DFT results

When hexagonal TiB2 is calculated with r2SCAN, the volume is 9 Å³ per atom. In experiments on it, the volume is 8.55 Å³/atom (diffraction).
We ran HSE06 on ThCdNAs (R-3m) and found that its calculated smallest direct gap is 1.318 eV.
We ran BEEF-vdW on Fe3Al2Si (P4/mmm) (remark: doubtful: it relaxed to a cell whose proportions differ from the given one's by over 8%) and found that its volume is 11 Å³ per atom.
When InGa2As2P (Cm) is calculated with PBEsol, the volume is 24 Å³ per atom.
When ordered ZnTe0.25S0.75 (Pm) is calculated with OFR2, the electron effective mass is 0.19 electron masses.
When V3Pb (Pm-3n) (on the lattice of V3Pt) is calculated with HISS (remark: without LO-TO splitting), the highest zone-center phonon is 342 cm⁻¹.
We ran HSE06 on TiSi3C4 (P3m1) (+1.6% [0001] uniaxial strain) and found that its calculated smallest direct gap is 2.084 eV.
We ran r2SCAN on In4Al3P6As (Cm) and found that its lowest optical phonon at the zone centre (negative if imaginary) is 59.72 cm⁻¹, its mean electronic relative permittivity is 8.713 and its long-wavelength refractive index (mean over directions) is 2.952.